Calculated properties

formula & symmetry & case & measured & functional & remark & result \\
\hline
C1 Cl3 F3 Si1 & No. 12 & - & - & rVV10 & - & mean electron effective mass 1.98 m_e \\
As1 Cu1 Np1 O1 & No. 129 & - & - & PBEsol & - & volume 14.9 Å³/atom \\
Ba2 Ge1 Zn7 & No. 115 & - & - & r2SCAN & - & formation energy -0.24 eV/atom \\
Ni2CdZn2Se5 & I-4m2 & - & - & LAK & - & density of states within about 0.2 eV of the Fermi level 0.539 states/eV per atom \\
B2 RhGa & No. 221 & - & formation enthalpy = -146.4 kJ/mol, or -0.7587 eV/atom (powder, high-temperature direct synthesis calorimetry) & rSCAN & - & formation energy -0.76 eV/atom \\
Ag1 Fe1 O4 & No. 82 & +1.6% biaxial strain in the (100) plane, other dimensions held & - & r2SCAN & - & mean distance to the nearest neighbour 1.716 Å; shortest distance from Fe to its first shell of neighbours 1.640 Å; longest distance from Fe to its first shell of neighbours 1.641 Å \\
BaYb2NiO5 & Immm & -0.75% uniaxial strain along [001] & unstrained BaYb2NiO5 (Immm): volume = 13.11 Å³/atom (diffraction) & HSE06 & - & volume 13.0 Å³/atom \\
bcc strontium & - & - & - & PBEsol & - & density of states within about 0.2 eV of the Fermi level 1.140 states/eV per atom; mean Fermi velocity 2.863 10⁵ m/s \\
LiNbO3-type magnesium titanate & No. 161 & +2% biaxial strain in the (0001) plane & unstrained MgTiO3 (geikielite (hexagonal), R-3): refractive index = 2.19 (mean index) & HSE06+BSE & - & binding energy of the lowest direct exciton 0.889 eV; energy of the lowest bright exciton 4.455 eV; refractive index at 589 nm with excitons 2.280 \\
FeMnPt4Ni4 & P4mm & - & - & HSE12s & not the ground state; doubtful: the cell isn't fully relaxed & net magnetic moment 1.39 μB/atom \\
Ag1 F1 O1 & No. 12 & - & - & LDA & - & density of states within about 0.2 eV of the Fermi level 0.750 states/eV per atom \\
β-beryllium oxide & - & +3% biaxial strain in the (100) plane & - & mBEEF & - & hole mass (harmonic mean over directions) 1.491 m_e; median energy of the optical transitions 15.07 eV; energy relative to the unstrained cell 16.96 meV/atom; mean in-plane stress, positive in tension 12.70 GPa \\